EuCl3·6H2O (P2/c): calculated and measured properties

### Volume
| source | value | notes |
|---|---|---|
| r2SCAN+rVV10 | 11.01 Å³/atom | calculated |
| measured | 11.33 Å³/atom | 293 K, diffraction |
| measured | 11.35 Å³/atom | diffraction |

### Formation energy
| source | value | notes |
|---|---|---|
| r2SCAN+rVV10 | -1.335 eV/atom | calculated |
| measured | -2785 kJ/mol for EuCl3(H2O)6, or -1.312 eV/atom | formation enthalpy, 298 K |
| measured | -2789 kJ/mol for EuH12Cl3O6, or -1.314 eV per atom | formation enthalpy, at 298 K |

### Density
| source | value | notes |
|---|---|---|
| r2SCAN+rVV10 | 2.51 g/cm³ | calculated |
| measured | 2.418 g/cm³ | Berman torsion balance |